{"formula": "RbLu(NH2)4", "sg": "C2/c", "xc": "r²SCAN", "electron mass (along b) [m_e]": 0.45, "electron mass (at 4° from a) [m_e]": 0.46, "electron mass (at 4° from the normal to the ab plane) [m_e]": 0.49}
{"formula": "manganese(II) bromide", "sg": "R-3m", "xc": "r2SCAN+U+rVV10", "electron mass (in the ab plane) [m_e]": 1.1}
{"formula": "C8H7NO6", "sg": "P21/m", "xc": "r2SCAN+rVV10", "electron mass (at 5° from the normal to the ab plane) [m_e]": 1.3, "electron mass (along b) [m_e]": 2.1, "electron mass (at 5° from a) [m_e]": 13}
{"formula": "BaSnS2", "sg": "Pmn21", "xc": "r2SCAN+rVV10", "electron mass (along c) [m_e]": 0.25, "electron mass (along a) [m_e]": 0.27, "electron mass (along b) [m_e]": 8.5}
{"formula": "C4H12F10N2Th2", "sg": "P21/c", "xc": "r2SCAN+rVV10", "electron mass (along b) [m_e]": 11, "electron mass (along c) [m_e]": 38}
{"formula": "Li3PmTb2Se6", "sg": "C2/m", "xc": "r²SCAN", "electron mass (along b) [m_e]": 0.41, "electron mass (along a) [m_e]": 0.41, "electron mass (normal to the ab plane) [m_e]": 0.52}
{"formula": "NaBaZr2F11", "sg": "I41/a", "xc": "r²SCAN", "electron mass (in the ab plane) [m_e]": 35}
{"formula": "C3H6LiO7P", "sg": "P-1", "xc": "r2SCAN+rVV10", "electron mass (at 21° from [110]) [m_e]": 1.4, "electron mass (at 17° from [1−10]) [m_e]": 5.7}
{"formula": "Tl2CeTmSe4", "sg": "P2/m", "xc": "r2SCAN+rVV10", "electron mass (along b) [m_e]": 4.7, "electron mass (at 2° from c) [m_e]": 5.5, "electron mass (at 2° from the normal to the bc plane) [m_e]": 8.0}
{"formula": "Rb3GeCl7", "sg": "P4/mbm", "xc": "r2SCAN+rVV10", "electron mass (in the ab plane) [m_e]": 2.8, "electron mass (along c) [m_e]": 0.87}
{"formula": "InSe", "sg": "Pnnm", "xc": "r2SCAN+rVV10", "electron mass (along b) [m_e]": 0.11, "electron mass (along c) [m_e]": 0.39, "electron mass (along a) [m_e]": 0.44, "experiment": "InSe (gamma polytype, rhombohedral, R3m): electron mass = 0.138 m_e (in the basal plane, cyclotron mass measurement); InSe (gamma-rhombohedral, R3m): electron mass = 0.08 m_e (along c, quoted measured value from earlier work)"}
{"formula": "CeCmZr2O7", "sg": "Imma", "xc": "r2SCAN+U", "electron mass (along b) [m_e]": 0.74, "electron mass (along c) [m_e]": 0.81, "electron mass (along a) [m_e]": 0.82}
{"formula": "KSF5", "sg": "Pnma", "xc": "r²SCAN", "electron mass (along a) [m_e]": 1.0, "electron mass (along b) [m_e]": 1.6, "electron mass (along c) [m_e]": 2.1}
{"formula": "KEu(SO4)2", "sg": "P-3m1", "xc": "r²SCAN", "electron mass (in the ab plane) [m_e]": 5.4}
{"formula": "La2TeS2", "sg": "P-3m1", "xc": "r2SCAN+rVV10", "electron mass (in the ab plane) [m_e]": 0.61, "electron mass (along c) [m_e]": 0.88}
{"formula": "lanthanum chromate(V)", "sg": "I41/amd", "xc": "r2SCAN+U", "electron mass (along c) [m_e]": 1.4}